Calculations on Na4IrO4 (#87) with GGA-PBEsol yield a lattice constant a of 7.096 angstrom, a lattice parameter c of 4.704 angstrom, a volumetric mass density of 4.882 g/cm^3, a nearest-neighbor distance averaged over all atoms of 2.083 angstrom and a shortest interatomic distance d_min of 1.910 angstrom. Experimentally, it has a = 7.184, c = 4.725 Å (tetragonal, 300 K, powder XRD). With GGA-PBEsol, we obtain for K2PtH4 (#139) a lattice constant a of 5.696 angstrom, a lattice parameter c of 7.687 angstrom, a volumetric mass density of 3.692 g/cm^3, a nearest-neighbor distance averaged over all atoms of 1.982 angstrom and a shortest interatomic distance d_min of 1.652 angstrom. With PBE+D3(BJ), we obtain for Hf3SnSe8 (P-3m1) a lattice constant a of 7.536 angstrom and a lattice parameter c of 6.061 angstrom. Calculations on Pb incorporated on the In sublattice (site 4 of 4) in In2GaN3 (#156) (Pb doping level: 8.33%) with GGA-PBE yield a lattice constant a of 3.470 angstrom, a lattice parameter c of 17.06 angstrom, a mean distance between the dopant and its 4 nearest neighbours of 2.236 angstrom and a per-atom volume change ΔV/V0 of 1.169 %. With GGA-PBEsol, we obtain for Ti2CoCuSb2 (#160) a lattice constant a of 4.179 angstrom, a lattice parameter c of 20.41 angstrom, a volumetric mass density of 7.452 g/cm^3, a nearest-neighbor distance averaged over all atoms of 2.513 angstrom and a shortest interatomic distance d_min of 2.452 angstrom. Calculations on Hg incorporated on the Zn sublattice (site 3 of 3) in Mg3Zn3S5Se (#156) (1 out of 9) with GGA-PBEsol yield a lattice constant a of 3.939 angstrom, a lattice parameter c of 19.38 angstrom, a mean distance between the dopant and its 4 nearest neighbours of 2.587 angstrom and a per-atom volume change ΔV/V0 of 1.461 %. Calculations on Ta2Nb13C6N9 (#8) (two dopants in close proximity) with r²SCAN yield a lattice constant a of 7.723 angstrom, a unit cell dimension b of 8.979 angstrom, a lattice parameter c of 10.03 angstrom and a d_min(Ta–Ta) of 2.854 angstrom. Calculations on In incorporated on the Ge sublattice (site 2 of 2) in Ge3SiO8 (#5) (1 out of 6) with r²SCAN yield a lattice constant a of 7.093 angstrom, a unit cell dimension b of 7.239 angstrom, a lattice parameter c of 7.097 angstrom, a mean distance between the dopant and its 4 nearest neighbours of 2.037 angstrom and a per-atom volume change ΔV/V0 of 4.579 %. With GGA-PBEsol, we obtain for Ge substituting for Ga (next to 2 As and 2 Sb) in Ga3AsSb2 (Imm2) (1 in 15) a lattice constant a of 4.267 angstrom, a unit cell dimension b of 12.67 angstrom, a lattice parameter c of 5.960 angstrom, a mean distance between the dopant and its 4 nearest neighbours of 2.625 angstrom and a per-atom volume change ΔV/V0 of 0.746 %. With GGA-PBEsol, we obtain for MnFeNi (#156) a lattice constant a of 2.428 angstrom and a lattice parameter c of 5.978 angstrom. With r²SCAN, we obtain for Co incorporated on the Si sublattice (site 2 of 3) in Ge2Si3 (#12) (Co doping level: 8.33%) a lattice constant a of 20.05 angstrom, a unit cell dimension b of 3.903 angstrom, a lattice parameter c of 5.502 angstrom, a mean distance between the dopant and its 4 nearest neighbours of 2.263 angstrom and a per-atom volume change ΔV/V0 of -1.618 %. Calculations on Si substituting for B in a sheet of BN (1 in 16) with r²SCAN yield a lattice constant a of 2.513 angstrom, an out-of-plane distance between the outermost atoms of 1.129 angstrom, a mean distance between the dopant and its 3 nearest neighbours of 1.702 angstrom and a relative variation of the area per atom of 0.934 %. With r²SCAN, we obtain for ThGeSe (#139) a lattice constant a of 4.062 angstrom and a lattice parameter c of 17.63 angstrom. With PBE+D3(BJ), we obtain for MoTe2 (#11) a lattice constant a of 6.335 angstrom, a unit cell dimension b of 3.470 angstrom, a lattice parameter c of 13.29 angstrom, a volumetric mass density of 8.004 g/cm^3, a nearest-neighbor distance averaged over all atoms of 2.729 angstrom and a lattice angle β of the conventional cell of 94.02 °. Experimentally, it has a = 6.328, b = 3.477 Å (1T' monoclinic, 300 K, monoclinic setting, neutron powder diffraction, on the paper's own axes) and a density of 7.67 g/cm³ (β, monoclinic). Calculations on a 2D sheet of NbO2 with GGA-PBEsol yield a lattice constant a of 2.946 angstrom, a nearest-neighbor distance averaged over all atoms of 2.064 angstrom, an out-of-plane distance between the outermost atoms of 2.340 angstrom and an average distance d_avg from Nb to the 6 nearest atoms of 2.064 angstrom. With r²SCAN, we obtain for Ga substituting for In in Au3In (Pmmn) (25% Ga) a lattice constant a of 4.642 angstrom, a unit cell dimension b of 6.043 angstrom, a lattice parameter c of 5.194 angstrom, a mean distance between the dopant and its 12 nearest neighbours of 2.924 angstrom and a per-atom volume change ΔV/V0 of -1.166 %. Calculations on Al incorporated on the Sn sublattice (next to 3 Ge and 1 Sn) in Sn3Ge2Si (#156) (1 out of 12) with GGA-PBE yield a lattice constant a of 4.321 angstrom, a lattice parameter c of 10.62 angstrom, a mean distance between the dopant and its 4 nearest neighbours of 2.573 angstrom and a per-atom volume change ΔV/V0 of -1.821 %. Calculations on WMoGeSi3 (#99) with GGA-PBEsol yield a lattice constant a of 3.227 angstrom, a lattice parameter c of 7.921 angstrom, a volumetric mass density of 8.792 g/cm^3, a nearest-neighbor distance averaged over all atoms of 2.596 angstrom and a shortest interatomic distance d_min of 2.563 angstrom. With r²SCAN, we obtain for RbKNb2O6 (#123) a lattice constant a of 5.683 angstrom, a lattice parameter c of 4.018 angstrom, a volumetric mass density of 5.200 g/cm^3, a nearest-neighbor distance averaged over all atoms of 2.174 angstrom and an average distance d_avg from Rb to the 12 nearest atoms of 2.849 angstrom. Calculations on Ir5CoAl6 (Cmmm) with GGA-PBE yield a lattice constant a of 4.241 angstrom, a unit cell dimension b of 12.73 angstrom and a lattice parameter c of 5.971 angstrom. With GGA-PBEsol, we obtain for Ga incorporated on the Al sublattice in Ti2RuAl (#123) (Ga doping level: 25%) (remark: doubtful: differences from other cells or methods may come from unequal k-meshes, smearings or other settings) a lattice constant a of 4.215 angstrom and a lattice parameter c of 3.321 angstrom. With GGA-PBEsol, we obtain for In incorporated on the Si sublattice (site 1 of 3) in SiGe (#44) (1 out of 15) a lattice constant a of 3.963 angstrom, a unit cell dimension b of 3.962 angstrom, a lattice parameter c of 16.69 angstrom, a mean distance between the dopant and its 4 nearest neighbours of 2.560 angstrom and a per-atom volume change ΔV/V0 of 1.827 %. With r²SCAN, we obtain for Cd4Se3S (#221) a lattice constant a of 5.637 angstrom. Calculations on a (111)-oriented slab of NiSi2 (approximately 9 Å thick) with GGA-PBEsol yield a lattice constant a of 3.818 angstrom, a nearest-neighbor distance averaged over all atoms of 2.311 angstrom and an out-of-plane distance between the outermost atoms of 7.553 angstrom. With GGA-PBE, we obtain for CdHg2S3 (#156) a lattice constant a of 4.230 angstrom, a lattice parameter c of 10.35 angstrom, a volumetric mass density of 6.316 g/cm^3, a nearest-neighbor distance averaged over all atoms of 2.586 angstrom and a shortest interatomic distance d_min of 2.577 angstrom. With GGA-PBE, we obtain for TiW5 (#65) a lattice constant a of 3.176 angstrom, a unit cell dimension b of 13.48 angstrom, a lattice parameter c of 4.498 angstrom, a volumetric mass density of 16.67 g/cm^3, a nearest-neighbor distance averaged over all atoms of 2.723 angstrom and a shortest interatomic distance d_min of 2.697 angstrom. Calculations on Ta4N5 (#87) with GGA-PBE yield a lattice constant a of 6.892 angstrom, a lattice parameter c of 4.295 angstrom, a volumetric mass density of 12.92 g/cm^3, a nearest-neighbor distance averaged over all atoms of 2.117 angstrom and a shortest interatomic distance d_min of 2.086 angstrom. Measurements on Ta4N5 (I4/m) find a = 6.835, c = 4.272 Å. Calculations on Ga substituting for Be (site 5 of 10) in Be24HfMn (C2/m) (1 in 24) with GGA-PBE yield a lattice constant a of 8.518 angstrom, a unit cell dimension b of 7.398 angstrom, a lattice parameter c of 8.495 angstrom, a mean distance between the dopant and its 14 nearest neighbours of 2.480 angstrom and a per-atom volume change ΔV/V0 of 3.579 %. With GGA-PBEsol, we obtain for high-pressure cubic PdF2 a lattice constant a of 5.276 angstrom, a volumetric mass density of 6.532 g/cm^3, a nearest-neighbor distance averaged over all atoms of 2.155 angstrom and a shortest interatomic distance d_min of 2.155 angstrom. In experiments on PdF2 (Pa-3), a = 5.322 Å (high-pressure cubic). In experiments on PdF2 (tetragonal, P42/mnm), the density is 5.8 g/cm³. Calculations on TiSiO4 (#187) with GGA-PBE yield a lattice constant a of 5.628 angstrom and a lattice parameter c of 9.141 angstrom. Calculations on GaAlN2 (#166) with GGA-PBEsol yield a lattice constant a of 2.925 angstrom, a lattice parameter c of 14.33 angstrom, a volumetric mass density of 5.849 g/cm^3, a nearest-neighbor distance averaged over all atoms of 2.055 angstrom and a shortest interatomic distance d_min of 2.040 angstrom. With GGA-PBEsol, we obtain for Sn substituting for As (8-fold site) in YCuAs2 (P4/nmm) (1 in 16) a lattice constant a of 3.881 angstrom, a lattice parameter c of 9.745 angstrom, a mean distance between the dopant and its 8 nearest neighbours of 2.940 angstrom and a per-atom volume change ΔV/V0 of 1.274 %.